Q: What does DFT-LDA give for a free-standing 2D crystal of GaInSe2 (P-3m1) (N = 3 layers) (remark: doubtful)?
A: The E_vac − E_VBM is 5.74 eV.

Q: What does BLYP give for an Ag dopant on a Cu site (Ag_Cu) in Al4CuIr (I422) (1/4 substitution)?
A: The density of states within about 0.4 eV of the Fermi energy is 0.433 states/eV per atom.

Task: estimate the GGA-PBE result for neutral B at an interstitial site (B_i) in C14 Be2Cr (36-atom simulation cell) (remark: doubtful).
Answer: density of states within about 0.4 eV of the Fermi energy 0.369 states/eV per atom

Task: estimate the PBEsol+D3 result for GaAlN2 (Pmn21).
Answer: theoretical Eg 2.78 eV

Q: What does GGA-PBE give for bcc Ta?
A: The density of states within about 0.2 eV of the Fermi energy is 1.305 states/eV per atom and the mean carrier speed at the Fermi energy is 6.133 10⁵ m/s.

Q: What does GGA-PBEsol give for NW (10-10) (P63mc) (7.5 Å thin film)?
A: The average nearest-neighbour interatomic distance is 1.968 angstrom, the geometric slab thickness excluding atomic radii is 5.918 angstrom and the smallest interatomic separation is 1.914 angstrom.

Q: What does GGA-PBEsol give for CaMgO4 (P21/c) (remark: doubtful)?
A: The electron band mass is 2.37 m0.

Q: What does GGA-PBE give for B2 CoTi (110) (Pm-3m) (4.2 Å thin film)?
A: The average nearest-neighbour interatomic distance is 2.390 angstrom, the geometric slab thickness excluding atomic radii is 2.150 angstrom and the smallest interatomic separation is 2.390 angstrom.

Task: estimate the GGA-PBEsol result for CoPtSi2 (Pmn21).
Answer: density of states within about 0.2 eV of the Fermi energy 0.203 states/eV per atom

Q: What does GGA-PBEsol give for a neutral Ti monovacancy (V_Ti) (site 3 of 3) in HfTi (Cm) (36-atom simulation cell)?
A: The mean radial displacement of the defect's first coordination shell (positive outward) is -0.004 angstrom and the largest atomic shift in the host crystal is 0.099 angstrom.

Q: What does GGA-PBEsol give for a Ta dopant on a Mo site (Ta_Mo) in a sheet of MoTe4W (dopant: Ta, 25%) (remark: doubtful: the average over energy may be far from the value at the Fermi level itself, and can even change the other way)?
A: The density of states within about 0.4 eV of the Fermi energy is 0.293 states/eV per atom.

Q: What does optB88-vdW give for AlGaIn4P6 (Pm) (remark: doubtful: it includes the strain energy of another functional's geometry)?
A: The formation energy per atom is -0.32 eV/atom.

Task: estimate the LAK result for SSe3Sr4 (Pm-3m).
Answer: mean atomic volume 30.7 Å^3/atom

Q: What does MACE-MPA-0 (machine-learned potential) give for a neutral Zn-on-Cd antisite (Zn_Cd) in CdO4Zn3 (P3m1) (relative to the pure elements, supercell of 32 atoms)?
A: The defect formation energy is -1.03 eV.

Q: What does vdW-DF-cx give for rock-salt ClRb (001) (6.5 Å thin film) (remark: doubtful: it includes the strain energy of another functional's geometry)?
A: The γ_surf is 0.21 J m⁻².

Task: estimate the PBE+D3(BJ) result for a sheet of tetradymite (Bi2Te2S) (R-3m) (1 layer).
Answer: energy of cleavage 0.43 J m⁻²

Q: What does r2SCAN+D3(BJ) give for Br2NbS2 (P-1)?
A: The cell length a is 6.557 angstrom, the b-axis length is 6.564 angstrom, the unit-cell parameter c is 7.244 angstrom, the theoretical density is 4.325 g/cc, the average nearest-neighbour interatomic distance is 2.389 angstrom and the average interlayer distance d is 6.498 angstrom.
In the lab, Br2NbS2 (P-1) shows a = 6.52, b = 6.58, c = 7.25 Å (on the paper's own axes).

Task: estimate the r²SCAN result for a neutral Zn vacancy in Mg5ZnO6 (Amm2) (48-atom cell).
Answer: largest on-site spin moment 0.209 μ_B

Task: estimate the GGA-PBEsol result for the (110) surface of CsRb3 (Fm-3m) (8.0 Å film) (remark: doubtful: the k-mesh, or the interpolation on it, may be too coarse).
Answer: density of states within about 0.2 eV of the Fermi energy 1.057 states/eV per atom

Task: estimate the PET-OMAD-S (machine-learned potential) result for a P dopant on an As site (P_As) (site 2 of 3) in Al2As3BiGa2 (Pm) (1/12 substitution).
Answer: energy of substitution -0.08 eV

Q: What does GGA-PBE give for PdSi2Ti (100) (Pmn21) (7.8 Å thin film)?
A: The density of states within about 0.2 eV of the Fermi energy is 0.479 states/eV per atom.

Q: What does GGA-PBEsol give for a free-standing 2D crystal of Mo2S3Se?
A: The electron affinity χ is 4.00 eV.

Q: What does PET-OMat-S (machine-learned potential) give for the (100) surface of CaMnCoP2 (I-4m2) (5.7 Å film)?
A: The γ_surf is 1.51 J m⁻².

Q: What does GGA-PBE give for a free-standing 2D crystal of S3Se4TeZr4 (remark: doubtful)?
A: The electron affinity χ is 5.17 eV.